When Cd4I3P2 (space group Pbca) is calculated with PBE0, the calculated least direct gap is 2.97 eV.
When chalcopyrite silver gallium selenide (at the r²SCAN equilibrium geometry) is calculated with r²SCAN with independent particles and G0W0's gap, the electronic permittivity is 7.09. Measurements on it find an electronic permittivity of 6.8 (chalcopyrite).
We ran revPBE on AsNaS2 (space group P2_1/c) (remark: it relaxed far from the starting structure) and found that its volume is 27.0 Å³/atom. When it is measured, the volume is 23.00 Å³/atom (diffraction).
When strontium hexaferrite (space group P6_3/mmc) is calculated with LAK, the formation energy is -1.94 eV/atom.
We ran PBE0 on chromium(II) fluoride (space group P2_1/c) (remark: in its own antiferromagnetic order) and found that its magnetic moment is 0.00 μB/atom.
When PbSe2Ta (space group P-6m2) is calculated with MS2, the longitudinal speed of sound is 3.20 km/s, the transverse speed of sound is 1.55 km/s and the Debye temperature is 158 K. In the lab, PbSe2Ta (P-6m2) shows a Debye temperature of 144 K (single crystal, calorimetric, low-temperature heat capacity).
We ran MS2 on hexagonal hafnium diboride and found that its volume is 9.8 Å³/atom. Experiment gives it a volume of 9.90 Å³/atom (diffraction).
When pentavanadium trisilicide (space group I4/mcm) is calculated with r²SCAN+D3, the volume is 12.6 Å³/atom. In experiments on it, the volume is 13.21 Å³/atom (diffraction).
When lithium metasilicate (space group Cmc2_1) is calculated with r²SCAN+D3, the formation energy is -2.78 eV/atom. In experiments on it, the formation enthalpy is -1649.5 kJ/mol (orthorhombic, 298.15 K).
We ran PBEsol-1/2 on S3TaTl (space group Pnma) (at the r²SCAN equilibrium geometry) and found that its calculated band gap is 1.42 eV. In experiments on it, the band gap is 0.78 eV (chain structure of edge-sharing double octahedra, powder, optical measurement).
When Ba5Nb4O15 (space group P-3m1) is calculated with MS2, the formation energy is -3.04 eV/atom.
We ran RPBE on lanthanum oxysulfate (space group C2/c) and found that its lattice constant a is 14.644 Å, its lattice constant b is 4.376 Å, its lattice constant c is 8.571 Å and its cell angle β is 107.20 degrees. In the lab, it shows a = 14.362, b = 4.288, c = 8.391 Å (single crystal, single-crystal diffraction, on the paper's own axes).
When zircon dysprosium vanadate (at the r²SCAN equilibrium geometry) is calculated with r²SCAN0 (remark: 4f levels left out), the calculated band gap is 5.54 eV. In experiments on DyVO4 (I41/amd), the band gap is 3.65 eV (powder, diffuse reflectance).
We ran r2SCAN on titanium oxybromide (space group Pmmn) and found that its lattice constant a is 3.505 Å, its lattice constant b is 3.773 Å and its lattice constant c is 8.803 Å. Experiment gives it a = 3.487, b = 3.787, c = 8.529 Å (diffraction, on the paper's own axes).
When zinc-blende boron arsenide is calculated with PBE0, the elastic constant C33 is 297 GPa, the elastic constant C44 is 162 GPa and the elastic constant C66 is 162 GPa. In experiments on it, the C44 is 149 GPa (cubic, single crystal, 298 K).
When rock-salt uranium nitride is calculated with revTPSS, the formation energy is -1.34 eV/atom. Measurements on it find a formation enthalpy of -72.4 kcal/mol (298 K, average of fluorine and oxygen calorimetry values, combustion calorimetry).
We ran QSGW on In2BP3O12 (space group P63/m) (on the r2SCAN structure) and found that its calculated least direct gap is 9.04 eV.
When cubic BaZrO3 (space group Pm-3m) is calculated with HSE06, the formation energy is -3.42 eV/atom. As measured, it has a formation enthalpy of -1769 kJ/mol (cubic, 298 K).
When titanium tin carbide MAX phase is calculated with rVV10, the formation energy is -0.66 eV/atom.
We ran r2SCAN on AlB2-type scandium diboride and found that its cohesive energy is 6.36 eV per atom.
We ran PBE+U on rutile manganese(II) fluoride (space group P4_2/mnm) (remark: the highest polar mode's) and found that its TO phonon at Γ is 320 cm⁻¹.
We ran B3LYP on eulytite (bismuth orthosilicate) and found that its calculated least direct gap is 5.75 eV. When it is measured, the optical gap is 4.35 eV (single crystal, transmission cut-off wavelength).
When KSi2P3 (space group C2/c) is calculated with r²SCAN+rVV10, the formation energy is -0.44 eV/atom.
We ran r²SCAN+D3 on BaMn2P2 (space group I4/mmm) and found that its elastic constant C33 is 93.7 GPa, its elastic constant C44 is 32.2 GPa and its elastic constant C66 is 44.1 GPa.